Calculated properties

* Cu2Ag (I4/mcm): LDA energy of formation 0.43 eV per atom
* PbCO2Cl (C2/m), biaxially strained by -1% in the (010) plane: SCAN theoretical band gap 3.27 eV
* In2Zn2MgO6 (R3m): r2SCAN theoretical smallest direct gap 1.036 eV
* ZnBeSi2P4 (I-4): r2SCAN (remark: without LO-TO splitting) top optical phonon 558 cm⁻¹
* SnIn2Rh2 (P-3m1), (0001) plane strained biaxially by +3%, remaining dimensions unchanged: HSE06 lowest optical phonon at the zone centre (negative if imaginary) 92.13 cm⁻¹
* ordered MgS0.5Te0.5 (P3m1), at 2 GPa: PBE0 theoretical band gap 3.11 eV
* 2H-CuScO2 (P6_3/mmc): PBEsol lowest optical phonon at the zone centre (negative if imaginary) 50.33 cm⁻¹, mean electronic relative permittivity 6.099, long-wavelength refractive index (mean over directions) 2.470, birefringence (extraordinary less ordinary index) -0.164
* Al5MoTi2 (Pmm2): MACE-MPA-0 (machine-learned potential) energy of formation -0.33 eV per atom
* FeNb2 (I4/mcm): PBEsol lowest optical phonon at the zone centre (negative if imaginary) 112.8 cm⁻¹
* RbAu3Te2 (P-3m1): HSE06 energy of formation -0.46 eV per atom
* Li2KAs (Pmmn): r2SCAN volume 23.3 Å³ per atom
* rocksalt scandium monosulfide (Fm-3m), -2.25% [001] uniaxial strain: r2SCAN theoretical band gap 0.00 eV [lab value: unstrained ScS (Fm-3m): band gap = 0 eV (metallic, no gap)]
* trinickel silicide (Pm-3m): HSE12s volume 10.3 Å³ per atom
* KYIn2I5Cl (P1): PBEsol lowest optical phonon at the zone centre (negative if imaginary) 29.49 cm⁻¹
* Zn3Ga3Te2SeI3 (P31m): HSE06+D3 volume 30.8 Å³ per atom
* CaScPt2Ga2 (P-3m1): PBEsol elastic constant C33 76.35 GPa, elastic constant C44 27.56 GPa, Drude plasma energy (mean over directions) 5.012 eV, Drude plasma energy (in the basal plane) 5.442 eV, Drude plasma energy (along c) 4.018 eV, resistivity times mean free path, ρλ (mean over directions) 11.43 10⁻¹⁶ Ω m²
* Ga6PtNiCo4 (I4/mmm): r2SCAN density 10.32 g/cm³, mean distance to the nearest neighbour 2.492 Å, lattice constant a 3.883 Å, lattice constant c 19.39 Å, mean distance from Ni to its 14 nearest neighbours 2.766 Å, mean distance from Pt to its 14 nearest neighbours 2.770 Å
* alpha-beryllia, +1.2% [1-100] uniaxial strain: r2SCAN energy relative to the unstrained cell 1.137 meV/atom, uniaxial stress, positive in tension 4.869 GPa
* AgPtSr2N (P4/mmm): HSE03 volume 22.8 Å³ per atom
* CaPb2SnTe4 (P4/mmm): LDA volume 31.5 Å³ per atom
* CuScSe2 (Pmm2), at 0.5 GPa: r2SCAN+D3(BJ) theoretical smallest direct gap 2.367 eV
* InGa3P3As (R3m), -0.5% biaxial strain in the (0001) plane: CHGNet 0.3.0+D3(BJ) (machine-learned potential) volume 21.8 Å³ per atom
* Sc3Se2S2 (C2/m): r2SCAN lattice constant a 12.35 Å, lattice constant b 3.723 Å, lattice constant c 6.575 Å, density 3.978 g/cm³, mean distance to the nearest neighbour 2.631 Å, β of the conventional cell 99.48 °
* Au4LuLa3O4 (I4mm): r2SCAN energy of formation -2.39 eV per atom
* K2LiYI6 (R3): PBEsol (remark: doubtful) mean electron mass 1.79 electron masses
* Co3PdSi4 (R3): r2SCAN elastic constant C33 368.4 GPa, elastic constant C44 87.38 GPa, Poisson's ratio (Hill average) 0.316, longitudinal speed of sound in a polycrystal 6.962 km/s, transverse speed of sound in a polycrystal 3.612 km/s, elastic Debye temperature 535.0 K
* InAgLi2Cl6 (R3): MACE-MPA-0 (machine-learned potential) shear modulus (Hill average) 7.23 GPa, Young's modulus (Hill average) 19.85 GPa, elastic constant C11 39.07 GPa, elastic constant C12 20.38 GPa, elastic constant C13 17.73 GPa, elastic constant C33 44.41 GPa
* B3N2As (I-4m2): r2SCAN lattice constant a 2.846 Å, lattice constant c 12.15 Å, density 4.570 g/cm³, mean distance to the nearest neighbour 1.707 Å, shortest distance from N to its first shell of neighbours 1.657 Å, longest distance from N to its first shell of neighbours 1.659 Å
* AlFeCo2 (Fm-3m), -3.6% [001] uniaxial strain: EAM (force field) energy relative to the unstrained cell 5.300 meV/atom, uniaxial stress, positive in tension -3.818 GPa
* MoVAs2 (P-3m1): PBEsol resistivity times mean free path, ρλ (mean over directions) 13.95 10⁻¹⁶ Ω m², resistivity times mean free path, ρλ (in the basal plane) 15.68 10⁻¹⁶ Ω m², resistivity times mean free path, ρλ (along c) 11.43 10⁻¹⁶ Ω m², Poisson's ratio (Hill average) 0.232, longitudinal speed of sound in a polycrystal 6.457 km/s, transverse speed of sound in a polycrystal 3.813 km/s
* Ag2CsF3 (Immm): evGW0@r2SCAN theoretical smallest direct gap 4.167 eV
* InAlB2As4 (Pmm2): PBEsol elastic Debye temperature 399.0 K